Task: estimate the r2SCAN+rVV10 result for Cs₂SnH₂F₄ [I4/mmm, No. 139].
Answer: average volume per atom 20.2 Å³/atom

Q: What does r2SCAN+U give for HfV₂O₆ [C2/m, No. 12]?
A: The average volume per atom is 13.6 Å³/atom.

Q: What does r2SCAN+rVV10 give for ScZr3Te4 [P-3m1]?
A: The average volume per atom is 24.1 Å³/atom.

Q: What does r2SCAN meta-GGA give for NbSi₂N₄ [R3m, No. 160]?
A: The average volume per atom is 11.0 Å³/atom.

Q: What does r2SCAN+rVV10 give for Hf2Co2SnTe [P-4m2]?
A: The average volume per atom is 18.1 Å³/atom.

Task: estimate the r2SCAN+rVV10 result for SrPdO₃ [Pnma, No. 62].
Answer: average volume per atom 12.2 Å³/atom

Task: estimate the r2SCAN+U+rVV10 result for Fe6CO2F18 [P-3m1].
Answer: average volume per atom 13.3 Å³/atom

Task: estimate the r2SCAN meta-GGA result for Ba₃LaAlSiO₈ [Pc, No. 7].
Answer: average volume per atom 15.6 Å³/atom

Task: estimate the r2SCAN+rVV10 result for sulvanite-type Cu₃TaTe₄.
Answer: average volume per atom 25.8 Å³/atom

Q: What does r2SCAN meta-GGA give for BaRe₂O₆ [Pbam, No. 55]?
A: The average volume per atom is 13.4 Å³/atom.

Q: What does r2SCAN meta-GGA give for Ni2BeSi2 [P-3m1]?
A: The average volume per atom is 11.2 Å³/atom.

Q: What does r2SCAN+rVV10 give for ZrNbVWO₁₀ [P2, No. 3]?
A: The average volume per atom is 13.5 Å³/atom.

Q: What does HSE06 hybrid DFT give for Ac₄Si₃ [I4̄3d, No. 220]?
A: The average volume per atom is 32.8 Å³/atom.

Q: What does r2SCAN+rVV10 give for NaPaO3 [R-3c]?
A: The average volume per atom is 14.7 Å³/atom.

Task: estimate the r2SCAN meta-GGA result for Y₄Pd₃Al [Pmm2, No. 25].
Answer: average volume per atom 23.1 Å³/atom

Task: estimate the r2SCAN meta-GGA result for TlBiTiSnO₆ [R3m, No. 160].
Answer: average volume per atom 13.7 Å³/atom

Q: What does HSE06 hybrid DFT give for Na₂LaAg(BO₃)₂ [P2₁/c, No. 14]?
A: The average volume per atom is 12.9 Å³/atom.

Task: estimate the r2SCAN meta-GGA result for Fe₃GaGeTe₃ [R3m, No. 160].
Answer: average volume per atom 23.1 Å³/atom

Task: estimate the r2SCAN+rVV10 result for NaInSb₂ [Aem2, No. 39].
Answer: average volume per atom 30.7 Å³/atom

Q: What does r2SCAN meta-GGA give for TiGeO₄ [Cmmm, No. 65]?
A: The average volume per atom is 9.9 Å³/atom.

Task: estimate the r2SCAN meta-GGA result for Mg₂Zn₃Ga [P6₃/mmc, No. 194].
Answer: average volume per atom 16.4 Å³/atom

Q: What does r2SCAN meta-GGA give for TiMnFeBe [F4̄3m, No. 216]?
A: The average volume per atom is 11.6 Å³/atom.

Task: estimate the r2SCAN+rVV10 result for ZnSe [P4₂/mnm, No. 136].
Answer: average volume per atom 23.6 Å³/atom
In experiments on ZnSe (F-43m), the volume is 22.76 Å³/atom (diffraction).

Q: What does r2SCAN meta-GGA give for Rh₃IrO₆ [R3, No. 146]?
A: The average volume per atom is 10.7 Å³/atom.